crystal, space group, system, functional, remark, result, measured
Ba2CuO2F2, I4/mmm, at 4 GPa, DFT-HSE06, -, DOS within ~0.2 eV of E_F 0.078 states/eV per atom, -
MnCo2Al, P42/mmc, -, DFT-r2SCAN, -, density ρ 7.260 g/cc; mean nearest-neighbor separation 2.453 Å; lattice constant a 5.677 Å; c-axis length 5.671 Å, -
ZrNH, P4222, -, DFT (LDA), doubtful: it includes the strain energy of another functional's geometry, E_form -1.34 eV atom⁻¹, -
Ca2Co3Cd, R-3m, -, r2SCAN+rVV10, without LO-TO splitting, highest Γ-point phonon frequency 227 cm^-1, -
BaLaFeAsO6, Cm, -, DFT-PBEsol, -, magnetization M 0.41 μB per atom, -
AgAl2S4, P-42m, -, DFT (LDA), -, bulk modulus 50 GPa, -
double perovskite LiLa2RuO6, -, +2.4% (001) biaxial strain, DFT-r2SCAN, -, cell volume per atom 12.6 Å³ per atom, unstrained LiLa2RuO6 (P21/c): volume = 12.20 Å³/atom (diffraction)
V6Ru7, R-3m, -, MS-PBEl, -, DOS within ~0.4 eV of E_F 1.067 states/eV per atom, -
RhPdO2 delafossite, -, "[0001] axis strained by -2.4%, remaining dimensions unchanged", DFT-HSE06, -, DOS within ~0.2 eV of E_F 0.086 states/eV per atom, -
AlAgF6, R-3, -3% uniaxial strain along [0001], DFT-r2SCAN, -, lattice constant a 4.971 Å; c-axis length 13.13 Å; density ρ 4.412 g/cc; mean nearest-neighbor separation 1.840 Å; minimum first-shell distance around F 1.804 Å; first-shell F bond distance (max.) 1.804 Å, -
AcRuCoO6, P312, -2% (10-10) biaxial strain, DFT-r2SCAN, -, magnetization M 0.22 μB per atom, -
SiGe5, P21/m, -, MACE-MPA-0 (machine-learned potential), -, θ_D^el 353.7 K, -
ZnCu2GeSe4, I-4, -, PET-OMat-S (machine-learned potential), -, cell volume per atom 22.5 Å³ per atom, ZnCu2GeSe4 (I-42m): volume = 21.73 Å³/atom (diffraction)
SrLaRu2Ge2, P4mm, +6.75% [100]/[001] shear strain, PBEsol+DMFT, -, largest local d moment surviving at long times in the paramagnet 0.069 μ_B; maximum short-time (τ = 0) d-shell moment 1.459 μ_B; mass enhancement factor 1.058, -
Ir2Co7Ni, P3m1, at 20 GPa, PET-OMat-S (machine-learned potential), -, cell volume per atom 10.7 Å³ per atom, -
Co4PdCu, P-6, uniaxial strain ∥ [11-20]: +1.6%, DFT-PBEsol, -, mean transverse strain ε_trans -0.513 %, -